First-principles data

With revPBE+D3(BJ)-ATM, we obtain for ScPO4 (space group I-4) a mean atomic volume of 19 Å^3/atom. Experiment gives ScPO4 (I41/amd) a volume of 10.43 Å³/atom (diffraction).
With PBE, we obtain for WSiC2 (space group Pm) (+0.5% uniaxial strain along [010]) a mean atomic volume of 12 Å^3/atom.
Calculations on W (+0.75% (110) biaxial strain) with GFN1-xTB (tight binding) yield a mean atomic volume of 17 Å^3/atom. Experimentally, unstrained W (Im-3m) has a volume of 15.85 Å³/atom (298 K, diffraction).
With SevenNet-l3i5+D3(BJ) (machine-learned potential), we obtain for BiGaO4 (space group P3_121) (+3% (0001) biaxial strain) a mean atomic volume of 16 Å^3/atom.
Calculations on ordered Ga0.25Al0.75N (space group R-3m) with MACE-MPA-0 (machine-learned potential) yield a mean atomic volume of 9 Å^3/atom.
Calculations on Mo2S2SeTe (space group P3m1) (-2% biaxial strain in the (0001) plane) with LDA yield a mean atomic volume of 19 Å^3/atom.
Calculations on Sb4GaVS10 (space group Cm) with PET-MAD-S 1.6 (machine-learned potential) yield a mean atomic volume of 25 Å^3/atom.
Calculations on MoWS2Se2 (space group P-6m2) (at 8 GPa) with SevenNet-l3i5+D3(BJ) (machine-learned potential) yield a mean atomic volume of 17 Å^3/atom.
With PET-MAD-S 1.6 (machine-learned potential), we obtain for MnP-type NiGe (+2% (001) biaxial strain) a mean atomic volume of 13 Å^3/atom. Experiment gives unstrained NiGe (Pnma) a volume of 13.40 Å³/atom (diffraction).
Calculations on CoPtNi2Al4 (space group I4/mmm) (-0.5% biaxial strain in the (001) plane) with EAM (force field) yield a mean atomic volume of 13 Å^3/atom.
With PET-MAD-S 1.6 (machine-learned potential), we obtain for ordered In0.5Ga0.5N (space group R-3m) a mean atomic volume of 11 Å^3/atom.
Calculations on GaSc2YN4 (space group R3m) with PET-OMAD-S (machine-learned potential) yield a mean atomic volume of 11 Å^3/atom.
With PBEsol, we obtain for Zr2Ti2VN5 (space group R-3m) (-0.8% biaxial strain in the (0001) plane) a mean atomic volume of 10 Å^3/atom.
With PBE, we obtain for CrSi2 (space group P6422) (+2.4% uniaxial strain along [0001]) a mean atomic volume of 12 Å^3/atom. In the lab, unstrained CrSi2 (P6422) shows a volume of 12.02 Å³/atom (diffraction).
Calculations on AlGa2InSb4 (space group R3m) (uniaxial strain ∥ [0001]: +1.5%) with SevenNet-0 (machine-learned potential) yield a mean atomic volume of 32 Å^3/atom.
With PET-OMat-S (machine-learned potential), we obtain for ordered AlP0.5Sb0.5 (space group R3m) a mean atomic volume of 25 Å^3/atom.
Calculations on CrTaC2 (space group P4/mmm) with PBEsol yield a mean atomic volume of 10 Å^3/atom.
Calculations on ordered Ge0.25Si0.75O2 (space group P2/m) (uniaxial strain ∥ [100]: -2.4%) with PBEsol yield a mean atomic volume of 8 Å^3/atom.
With PET-OMAD-S+D3(BJ) (machine-learned potential), we obtain for SrC2-II (space group C2/c) a mean atomic volume of 18 Å^3/atom. Measurements on it find a volume of 19.25 Å³/atom (diffraction).
Calculations on CdSe (space group P3_121) with PET-OMAD-S (machine-learned potential) yield a mean atomic volume of 25 Å^3/atom. In experiments on CdSe (P63mc), the volume is 28.05 Å³/atom (diffraction).
Calculations on KInF4 (space group I-4m2) with SCAN yield a mean atomic volume of 16 Å^3/atom.
With PET-OMAD-S (machine-learned potential), we obtain for InBGaAl2As5 (space group R3m) a mean atomic volume of 22 Å^3/atom.
Calculations on TaVCSi (space group R3m) (uniaxial strain ∥ [0001]: +2%) with LDA yield a mean atomic volume of 12 Å^3/atom.
Calculations on Nb7MoN8 (space group Pmmm) with PBEsol yield a mean atomic volume of 10 Å^3/atom.
With PBE, we obtain for AlMo4CP2 (space group P-3m1) a mean atomic volume of 14 Å^3/atom.
Calculations on ordered Sn0.5Si0.5O2 (space group C2) (uniaxial strain ∥ [001]: +1%) with MACE-MPA-0 (machine-learned potential) yield a mean atomic volume of 19 Å^3/atom.
Calculations on CrMoSr2O6 (space group P4/mmm) (+2% (001) biaxial strain) with PET-OMat-S (machine-learned potential) (remark: not the ground state) yield a mean atomic volume of 13 Å^3/atom.
With PET-MAD-S 1.6 (machine-learned potential), we obtain for MgSr2Ge2O7 (space group P-42_1m) (uniaxial strain ∥ [001]: +1%) a mean atomic volume of 15 Å^3/atom.
With PBE, we obtain for CrVCN (space group R3m) (at 5 GPa) a mean atomic volume of 9 Å^3/atom.
With r2SCAN, we obtain for ordered Mg0.2Cd0.8O (space group Cm) a mean atomic volume of 15 Å^3/atom.
With PBEsol, we obtain for BiFe2ScO6 (space group R3) a mean atomic volume of 11 Å^3/atom.
With PBEsol, we obtain for Ag2NiSn (space group Fm-3m) a mean atomic volume of 16 Å^3/atom.